| Formula | Symmetry | System | experiment | Functional | Remark | Result |
|---|---|---|---|---|---|---|
| ordered Mg₀.₇₅Zn₀.₂₅O | P4/mmm | - | - | PBE+D3 | - | calculated E_g^dir 3.332 eV |
| CrSSe | P3m1 | +0.5% biaxial strain in the (0001) plane | - | rev-vdW-DF2 | - | lattice constant a 3.408 angstrom; cell length c 21.90 angstrom; crystal density 4.917 g/cm³; average distance from each atom to its closest neighbor 2.398 angstrom; shortest Cr–neighbor distance in the first coordination shell 2.322 angstrom; longest Cr–X distance (X = first-shell neighbor) 2.506 angstrom |
| ordered Cd₀.₂₅Zn₀.₇₅S₀.₅Se₀.₅ | Cmm2 | +0.8% biaxial strain parallel to (100) | - | DFT (PBE) | - | lattice constant a 7.993 angstrom; unit-cell parameter b 8.149 angstrom; cell length c 5.747 angstrom; crystal density 4.708 g/cm³; average distance from each atom to its closest neighbor 2.439 angstrom; shortest Zn–neighbor distance in the first coordination shell 2.396 angstrom |
| LiCaAgAl | F4̄3m | P = 7.5 GPa | - | PET-OMAD-S (machine-learned potential) | - | volume 17.0 Å³/atom |
| Se | P3₁21 | -3% biaxial strain parallel to (0001) | unstrained Se (hexagonal, P3121): band gap 1.74 eV (300 K) | PBE+D3(BJ) | - | calculated VBM–CBM gap 0.17 eV |
| ordered Zr₀.₅Ti₀.₅O₂ | Cmmm | +1.6% biaxial strain parallel to (100) | unstrained Zr0.5Ti0.5O2 (alloy, Pbcn): band gap 3.65 eV (diffuse reflectance at room temperature) | hybrid DFT (HSE06) | - | calculated VBM–CBM gap 3.60 eV |
| Ba2PNbO6 | P4/mmm | - | - | MACE-MPA-0 (machine-learned potential) | doubtful: it relaxed to a cell whose proportions differ from the given one's by over 8% | volume 14.8 Å³/atom |
| Zr₄TaC₅ | I4/mmm | -0.8% uniaxial strain parallel to [100] | - | DFT (PBE) | - | DOS within ~0.2 eV of E_F 0.198 states/eV per atom |
| NiSe | - | 2D sheet | - | DFT (r2SCAN) | - | work function 4.75 eV |
| alpha-BeCl₂ | Ibam | +2.4% biaxial strain parallel to (001) | - | r2SCAN+D3(BJ) | - | m_h* (harmonic average over directions) 3.181 m_0; strain energy 1.455 meV atom⁻¹; half-trace of the in-plane stress tensor (compression negative) 0.402 GPa |
| CaCl2 | Fm-3m | - | CaCl2 (Pnnm): volume 28.09 Å³/atom (diffraction) | revPBE | - | volume 26.8 Å³/atom |
| Hf₂WSiO₈ | I4̄m2 | - | - | DFT (PBE) | - | volume 12.0 Å³/atom |